formula & symmetry & theory & remark & result & measured \\
\hline
Y$_4$GaN$_3$ & P6$_3$/mmc & r2SCAN meta-GGA & - & ε$_2$^inter(3 eV) 5.4; ε$_2$^inter(5 eV) 5.3 & - \\
CaAg$_7$F$_{12}$ & Immm & r2SCAN meta-GGA & - & N(E$_F$) 0.19 per eV per atom & - \\
LaCu$_2$GaAl & I-4m2 & r2SCAN meta-GGA & - & Cu–Al nearest-neighbor distance 2.51 Å; Cu–Ga nearest-neighbor distance 2.51 Å; La–Cu nearest-neighbor distance 3.19 Å & - \\
Ca$_2$Au$_2$Pb & P4/mbm & r2SCAN meta-GGA & - & Re(ε) at 633 nm -8.1; ε$_2$ at 633 nm 18 & - \\
C$_{13}$H$_{13}$BrN$_2$O$_3$ & P-1 & r²SCAN+rVV10 & - & electron effective mass along a direction 6° from [101] 3.4 mₑ; electron effective mass m* parallel to the reciprocal axis b* 7.4 mₑ; electron effective mass along a direction 6° from [10−1] 33 mₑ & - \\
Ba3SrCa2 & P4/mmm & r2SCAN meta-GGA & - & Ba–Ca nearest-neighbor distance 4.14 Å; Ba–Sr nearest-neighbor distance 4.28 Å & - \\
Sc$_3$Pd$_{12}$Zn & P4/mmm & r2SCAN meta-GGA & - & ε$_2$^inter(0.5 eV) 65; ε$_2$^inter(0.75 eV) 22; ε$_2$^inter(1 eV) 14; ε$_2$^inter(1.25 eV) 13; ε$_2$^inter(1.5 eV) 14; ε$_2$^inter(2 eV) 22 & - \\
InSn$_2$S$_4$ & Cmmm & r2SCAN meta-GGA & - & stiffness coefficient c$_{11}$ 77.7 GPa; stiffness coefficient c$_{12}$ 23.2 GPa; stiffness coefficient c$_{13}$ 42.8 GPa; stiffness coefficient c$_{22}$ 115 GPa; stiffness coefficient c$_{23}$ 30.7 GPa; stiffness coefficient c$_{33}$ 98.4 GPa & - \\
Ti$_5$NiIr$_4$ & P4/mmm & r2SCAN meta-GGA & - & total DOS at the Fermi energy calculated with SOC 0.95 per eV per atom; cohesive energy with SOC 6.15 eV atom⁻¹ & - \\
Gd$_3$AlCrS$_7$ & P1 & HSE06 hybrid DFT & - & calculated E$_{gap}$ 1.85 eV & - \\
Sr$_2$AuIn$_2$ & C2/m & r2SCAN meta-GGA & - & Au 5d PDOS per atom integrated over occupied states 9.7; occupied Au 5d band centre relative to E$_F$ -4.59 eV; In 5s PDOS per atom integrated over occupied states 1.5; occupied In 5s band centre relative to E$_F$ -5.32 eV; In 5p PDOS per atom integrated over occupied states 2.8; occupied In 5p band centre relative to E$_F$ -1.70 eV & - \\
Ti$_2$AgSn & P4/mmm & r2SCAN meta-GGA & - & net spin moment 0.00 μB/atom & - \\
Nb$_2$V$_3$Ge & P6$_3$/mmc & r2SCAN meta-GGA & - & unscreened Drude plasma energy 3.49 eV; lowest unscreened intraband plasma energy over electric-field directions 3.18 eV; lowest plasmon frequency 9.83 eV; Q$_{LSP}$ (−ε′/ε″) at 633 nm 0.13; solar absorptance α$_s$ (opaque) 38 %; visible light transmittance of a 10 nm film 18 % & - \\
RhPtAl2 & P4/mmm & r2SCAN meta-GGA & - & ε$_2$^inter(3 eV) 9.3; ε$_2$^inter(5 eV) 6.0 & - \\
LuAgTe2 & P-3m1 & r²SCAN+rVV10 & - & V/N 27.4 Å3/atom & - \\
La$_2$CoPtC & P4/mmm & r2SCAN meta-GGA & - & average partial charge on lanthanum by Bader partitioning 1.57 e; average partial charge on cobalt by Bader partitioning -0.05 e; average partial charge on platinum by Bader partitioning -1.55 e; average partial charge on carbon by Bader partitioning -1.55 e & - \\
Nb$_2$PtAu & Cmmm & r2SCAN meta-GGA & - & V/N 16.7 Å3/atom & - \\
Fe$_6$NiGe & C2/m & r2SCAN meta-GGA & - & nickel site moment 1.11 Bohr magnetons; germanium site moment -0.06 Bohr magnetons & - \\
Lu2CoB6 & Pbam & r2SCAN meta-GGA & metallic, and in good metals electrons carry most of the heat & bulk-to-shear modulus ratio 1.10; longitudinal sound velocity 6.95 km/s; transverse wave speed c$_T$ 4.46 km/s; average sound speed v$_{avg}$ 4.90 km/s; Debye temperature θ$_D$ 682 K; κ$_L$,min 1.9 W/m-K & - \\
La6Ag5Sn & Immm & r2SCAN meta-GGA & - & ε$_2$^inter(0.5 eV) 76; ε$_2$^inter(0.75 eV) 41; ε$_2$^inter(1 eV) 26; ε$_2$^inter(1.25 eV) 26; ε$_2$^inter(1.5 eV) 20; ε$_2$^inter(2 eV) 13 & - \\
UNiRuPt & Pmmm & r2SCAN meta-GGA & - & magnetisation μ$_{0M}$ 0.063 T; spin polarisation P(E$_F$) 73 % & - \\
NbCoNi$_4$ & F-43m & r2SCAN meta-GGA & - & color coordinate L* 82; a* coordinate in CIELAB color space 2; b* value 3; colour coordinate C* (CIELAB) 4 & - \\
LaMn$_2$O$_5$ & Pbam & r²SCAN+U & - & hole mass parallel to the c-axis 5.7 mₑ; effective hole mass parallel to a 6.0 mₑ & - \\
K3PuV2O8 & C2/m & r²SCAN+U & - & formation enthalpy -2.65 eV atom⁻¹ & - \\
SrPt$_4$Ge$_2$ & P4$_2$/mnm & r2SCAN meta-GGA & - & color coordinate L* 81; a* coordinate in CIELAB color space -2; b* value 7; colour coordinate C* (CIELAB) 7 & - \\
6H-ZnSe & P63mc & r2SCAN meta-GGA & - & bulk-to-shear modulus ratio 2.17; longitudinal sound velocity 4.47 km/s; transverse wave speed c$_T$ 2.39 km/s; average sound speed v$_{avg}$ 2.66 km/s; Debye temperature θ$_D$ 280 K; κ$_L$,min 0.64 W/m-K & ZnSe (F-43m): longitudinal speed of sound = 4.27 km/s (298 K), transverse speed of sound = 2.46 km/s, Debye temperature = 276 K (calorimetric, T→0 limit from published cryogenic heat capacities) \\
Cd$_2$FeSbO$_6$ & R3 & r²SCAN+U shifted to the HSE06 gap & - & real part of the refractive index at 589 nm with the electric field perpendicular to c 2.14; refractive index n in the crystallographic c direction at λ = 589 nm 2.08 & - \\
Er$_5$Tl$_3$ & I4/mcm & r2SCAN meta-GGA & - & R at λ = 450 nm 30 %; R at λ = 550 nm 47 %; R at λ = 633 nm 56 %; R at λ = 650 nm 57 % & - \\
LiFePt6 & Fm-3m & r2SCAN meta-GGA & - & mean Li Bader volume 3.0 Å³; mean Fe Bader volume 9.4 Å³; mean Pt Bader volume 17.2 Å³ & - \\
NiPd$_4$Zn & P4/mmm & r2SCAN meta-GGA & - & orbital-resolved DOS at E$_F$ for Ni 3d (eV⁻¹ per Ni atom) 1.07; orbital-resolved DOS at E$_F$ for Pd 4d (eV⁻¹ per Pd atom) 0.39; orbital-resolved DOS at E$_F$ for Zn 3d (eV⁻¹ per Zn atom) 0.007 & - \\
Y2Ni4Ge3P & P4mm & r2SCAN meta-GGA & - & color coordinate L* 71; a* coordinate in CIELAB color space 1; b* value 2; colour coordinate C* (CIELAB) 2 & - \\
Li4Mn3HfS8 & R-3m & r2SCAN meta-GGA & - & V/N 17.0 Å3/atom & - \\